DFT results

Q: What does PBEsol give for cubic ordered Zr0.5Ti0.5V2 (No. 216)?
A: The mean atomic volume is 15.1 A^3/atom.

Task: estimate the rVV10 result for triclinic ordered In0.5Ga0.5TeI (No. 1).
Answer: mean atomic volume 37.6 A^3/atom

Task: estimate the rVV10 result for 1T-NbS2 (No. 164).
Answer: mean atomic volume 19.9 A^3/atom

Task: estimate the PET-OMat-S (machine-learned potential) result for rhombohedral In3Al2N3As2 (No. 160).
Answer: mean atomic volume 18.5 A^3/atom

In experiments on unstrained Cu2ZnSnSe4 (I-42m), the volume is 22.93 Å³/atom (diffraction).
Q: What does PET-MAD-S 1.6 (machine-learned potential) give for kesterite Cu2ZnSnSe4 ((001) in-plane biaxial strain of +2%)?
A: The mean atomic volume is 23.5 A^3/atom.

In experiments on HgTe (F-43m), the volume is 34.01 Å³/atom (diffraction).
Task: estimate the SCAN+rVV10 result for wurtzite HgTe (P63mc).
Answer: mean atomic volume 33.8 A^3/atom

Experiment gives TaCo2Ga (Fm-3m) a volume of 12.99 Å³/atom (diffraction).
Q: What does PBEsol give for TaCo2Ga (I4/mmm)?
A: The mean atomic volume is 12.7 A^3/atom.

Task: estimate the r²SCAN+rVV10+SOC result for orthorhombic CaLaIrRuSn2 (No. 25).
Answer: mean atomic volume 23.9 A^3/atom

Q: What does TPSS give for HIrS2 (R3m)?
A: The mean atomic volume is 17.1 A^3/atom.

Measurements on unstrained In2S3 (R-3c) find a volume of 21.83 Å³/atom (diffraction).
Task: estimate the PBEsol result for In2S3 (R-3c) (-0.5% biaxial strain in the (10-10) plane).
Answer: mean atomic volume 21.9 A^3/atom

Q: What does PBEsol give for Ti4CAs2N (P-3m1)?
A: The mean atomic volume is 12.7 A^3/atom.

Task: estimate the PBEsol result for trigonal MoGeC2 (No. 156).
Answer: mean atomic volume 12.2 A^3/atom

Q: What does PBEsol give for rhombohedral Zn3Sc2O6 (No. 160)?
A: The mean atomic volume is 12.0 A^3/atom.

Task: estimate the AM05 result for HfNb (Fd-3m).
Answer: mean atomic volume 19.3 A^3/atom

Q: What does LDA give for Ca2HgI4 (R-3m)?
A: The mean atomic volume is 35.9 A^3/atom.

Task: estimate the HSE06 result for monoclinic Sc2Ti4O11 (No. 12).
Answer: mean atomic volume 11.7 A^3/atom

Experiment gives YSeF (Pnma) a volume of 21.28 Å³/atom (diffraction).
Task: estimate the r²SCAN+rVV10+SOC result for hexagonal YSeF (No. 187).
Answer: mean atomic volume 18.1 A^3/atom

Task: estimate the SevenNet-0 (machine-learned potential) result for monoclinic Rb3LaCl6 (No. 12).
Answer: mean atomic volume 38.3 A^3/atom

Task: estimate the MS-PBEl result for hexagonal NbSe (No. 187).
Answer: mean atomic volume 17.6 A^3/atom

Q: What does MS1 give for trigonal ordered GaAs0.5Sb0.5 (No. 156)?
A: The mean atomic volume is 26.0 A^3/atom.

Experiment gives unstrained Bi4Se3 (R-3m) a volume of 30.08 Å³/atom (diffraction).
Task: estimate the GFN1-xTB (tight binding) result for laitakarite (Bi4Se3) (No. 166) (-3% axial strain in the [1-100] direction).
Answer: mean atomic volume 27.3 A^3/atom

Task: estimate the r2SCAN result for trigonal TbY2AuZn2 (No. 164).
Answer: mean atomic volume 22.8 A^3/atom

Q: What does optB88-vdW give for orthorhombic ordered Cd0.6Zn0.4Se0.8Te0.2 (No. 44)?
A: The mean atomic volume is 28.5 A^3/atom.

Q: What does MACE-MPA-0 (machine-learned potential) give for GeSi2 (P-3m1) (+0.5% biaxial strain in the (0001) plane)?
A: The mean atomic volume is 21.4 A^3/atom.